Fe$_{2}$PBr [No. 166] (P = 9 GPa) was studied in DFT (LDA), where its calculated energy gap equals 0.00 eV. Within DFT (PBEsol), VNbO$_{4}$ [No. 65] (biaxially strained by +1% in the (001) plane) is found to have a density of states N(E) averaged over approximately E$_{F}$ ± 0.2 eV of 0.523 states/eV per atom, a spin polarization P close to the Fermi level of 81.43 %, a highest spin moment of any atom of 1.468 μB, an energy difference ΔE with respect to the unstrained lattice of 2.341 meV/atom and an average in-plane normal stress (+ tensile, − compressive) of 3.711 GPa. Within EAM (force field), WAl2 [Cmmm] (on the lattice of TiAl2) is found to have a shear modulus (VRH average) of 23.68 GPa and a Hill-averaged Young's modulus of 64.24 GPa. marcasite-type osmium diphosphide [No. 58] (uniaxial [100] strain of +1%) was studied in DFT (r2SCAN) (remark: doubtful), where its orientationally averaged electronic relative permittivity ε$_{r}$,∞ equals 16.17 and its n$_{∞}$ (orientational average) equals 4.021. Within optB86b-vdW, Al$_{4}$C$_{2}$Ge [No. 160] (remark: doubtful: it includes the strain energy of another functional's geometry) is found to have an E$_{f}$ of 0.08 eV per atom. Ba$_{2}$TiOF$_{6}$ [No. 9] (uniaxial [010] strain of -1.5%) was studied in DFT (PBEsol) (remark: doubtful), where its hole effective mass (harmonic mean over directions) equals 1.521 m0. Within DFT (LDA), Zn$_{5}$Se$_{2}$Te$_{3}$ [No. 119] is found to have an E$_{f}$ of -0.35 eV per atom. Within CHGNet 0.3.0 (machine-learned potential), ZrCr$_{3}$N$_{4}$ [No. 65] (P = 6 GPa) is found to have a volume of 9.2 A^3/atom. GeSc$_{2}$Se$_{2}$Te$_{2}$ [No. 119] ((001) in-plane biaxial strain of -3.6%, no out-of-plane cell relaxation) was studied in DFT (PBE), where its energy difference ΔE with respect to the unstrained lattice equals 34.57 meV/atom and its average in-plane normal stress (+ tensile, − compressive) equals -6.385 GPa. Measurements on Li2SrSnS4 (I-42m) find a = 6.659, c = 7.918 Å (296 K, diffraction) and a density of 3.296 g/cm³ (tetragonal, calculated from X-ray cell). Li$_{2}$SrSnS$_{4}$ [No. 121] was studied in DFT (PBEsol), where its a equals 6.649 Å, its c-axis lattice parameter equals 7.829 Å, its density equals 3.343 g/cm³, its avg. NN distance r$_{NN}$ equals 2.495 Å, its d$_{min}$(Li–first shell) equals 2.452 Å and its first-shell Li bond distance (max.) equals 2.452 Å. Ni5CuSe6 [R-3] was studied in RPBE, where its calculated energy gap equals 0.00 eV. Within DFT (PBE), beta-quartz silicon dioxide ((10$\bar{1}$0) in-plane biaxial strain of +3%, no out-of-plane cell relaxation) is found to have an avg. NN distance r$_{NN}$ of 1.646 Å, a d$_{min}$(O–first shell) of 1.644 Å and a first-shell O bond distance (max.) of 1.652 Å. Within PET-MAD-S 1.6+D3(BJ) (machine-learned potential), In$_{2}$GaP$_{2}$Sb [No. 156] (sheared by +3% between the [0001] and [11$\bar{2}$0] axes) is found to have an energy difference ΔE with respect to the unstrained lattice of 1.679 meV/atom and a shear stress σ$_{s}$ of 0.713 GPa. Within DFT (PBE), SiTa [No. 119] is found to have a density of 10.25 g/cm³, an avg. NN distance r$_{NN}$ of 2.540 Å, an a of 4.877 Å, a c-axis lattice parameter of 2.847 Å and an average nearest-neighbor distance at the 6-coordinate Ta site of 2.642 Å. Experimentally, unstrained LuOI (P4/nmm) has a = 3.858, c = 9.189 Å. lutetium oxyiodide [No. 129] (biaxially strained by -2% in the (001) plane) was studied in PBE+D3(BJ), where its a equals 3.778 Å, its c-axis lattice parameter equals 9.203 Å, its density equals 8.037 g/cm³, its avg. NN distance r$_{NN}$ equals 2.553 Å, its d$_{min}$(I–first shell) equals 3.273 Å and its first-shell I bond distance (max.) equals 4.165 Å. Experiment gives unstrained ZrN (NaCl type, Fm-3m) a shear modulus of 159 GPa. Experiment gives unstrained ZrN (cubic, Fm-3m) a Young's modulus of 500 GPa. zirconium mononitride [No. 225] (at the lattice parameters of TiN) was studied in vdW-DF-cx, where its density of states N(E) averaged over approximately E$_{F}$ ± 0.2 eV equals 0.256 states/eV per atom, its mean Fermi speed equals 12.39 10⁵ m/s, its shear modulus (VRH average) equals 255.0 GPa, its Hill-averaged Young's modulus equals 675.7 GPa, its elastic constant C$_{11}$ equals 1465 GPa and its elastic constant C$_{12}$ equals 231.6 GPa. Sr$_{2}$HfPbO$_{6}$ [No. 225] was studied in DFT (PBE) (remark: without LO-TO splitting), where its highest-frequency Γ mode without LO–TO splitting equals 785 1/cm. AlGa3N4 [P3m1] (-2.25% uniaxial strain along [11-20], other dimensions held) was studied in AM05, where its electron effective mass equals 0.21 m0. Within DFT (PBEsol), Ge$_{5}$HfN$_{8}$ [No. 82] (remark: doubtful) is found to have a lowest ω$_{opt}$(Γ) (< 0 if imaginary) of 31.64 1/cm. AuScF$_{4}$ [No. 65] was studied in DFT (LDA) (remark: doubtful), where its hole effective mass (harmonic mean over directions) equals 2.132 m0. Within optB88-vdW, monoclinic hafnium dioxide (uniaxial [001] strain of -1%) is found to have an electron effective mass of 1.24 m0. Experimentally, Te (P3221) has a volume of 33.77 Å³/atom (diffraction). Within SevenNet-l3i5 (machine-learned potential), tellurium [No. 221] is found to have a volume of 32.7 A^3/atom. Within rVV10, Ge$_{2}$SSe [No. 31] (P = 3 GPa) is found to have a first-shell S bond distance (max.) of 2.505 Å and a volumetric change of -7.870 %. Within DFT (r2SCAN), Sn$_{3}$Ge$_{4}$SeTe$_{6}$ [No. 8] ((001) in-plane biaxial strain of -3%, no out-of-plane cell relaxation) is found to have an energy difference ΔE with respect to the unstrained lattice of 13.68 meV/atom and an average in-plane normal stress (+ tensile, − compressive) of -2.580 GPa. Within PET-OMat-S (machine-learned potential), gallium [No. 15] (remark: doubtful: it relaxed to a cell whose proportions differ from the given one's by over 8%) is found to have an energy relative to the I$\bar{4}$3d phase of -17.34 meV/atom. Within DFT (LDA), WGeSi [I4mm] (remark: doubtful: it includes the strain energy of another functional's geometry) is found to have an E$_{f}$ of -0.20 eV per atom. When BN (hexagonal layered (h-BN), P63/mmc) is measured, the highest zone-centre phonon is 1365 cm⁻¹ (powder, Raman spectroscopy). Within DFT (PBEsol), w-BN [P63mc] (remark: without LO-TO splitting) is found to have a highest-frequency Γ mode without LO–TO splitting of 1118 1/cm. Within DFT (LDA), PdZnAl$_{6}$ [No. 47] is found to have a density of states N(E) averaged over approximately E$_{F}$ ± 0.2 eV of 0.347 states/eV per atom. Within HSE06@PBE, Sn$_{6}$C$_{5}$Ge [No. 146] is found to have a calculated minimum direct energy gap of 0.783 eV. SiSn [No. 216] was studied in DFT (PBE), where its E$_{f}$ equals 0.15 eV per atom. In the lab, GeS (alpha-SnS type, Pnma) shows a bulk modulus of 40.7 GPa. germanium monosulfide [No. 160] was studied in DFT (LDA), where its bulk modulus B equals 61 GPa. Within PET-OMat-S (machine-learned potential), Fe$_{3}$Co$_{2}$ [No. 139] (biaxially strained by +2.25% in the (001) plane) is found to have an energy difference ΔE with respect to the unstrained lattice of 8.612 meV/atom and an average in-plane normal stress (+ tensile, − compressive) of 5.245 GPa.